Computed values

PdMoV2 (#123) was studied in DFT (PBEsol), where its Debye temperature from elastic constants equals 394.6 K.

Within DFT (PBEsol), AuSr2 (#58) is found to have a Debye temperature from elastic constants of 135.2 K.

Within MACE-MPA-0 (machine-learned potential), ordered In0.6Ga0.4As (#5) is found to have a Debye temperature from elastic constants of 237.6 K.

Within PET-MAD-S 1.6 (machine-learned potential), CuSbSF2 (#63) is found to have a Debye temperature from elastic constants of 207.2 K.

Within DFT (PBEsol), WTiO3 (#12) is found to have a Debye temperature from elastic constants of 474.2 K.

Within DFT (PBEsol), MoP (molybdenum phosphide) (#62) is found to have a Debye temperature from elastic constants of 561.8 K. In the lab, MoP (hexagonal WC-type, P-6m2) shows a Debye temperature of 573 K (single crystal, calorimetric, specific heat).

Cu3ScIn2O6 (C2/m) was studied in r2SCAN meta-GGA, where its Debye temperature from elastic constants equals 374.1 K.

Within DFT (PBEsol), Ca6Pd5Ag (Cmmm) is found to have a Debye temperature from elastic constants of 246.8 K.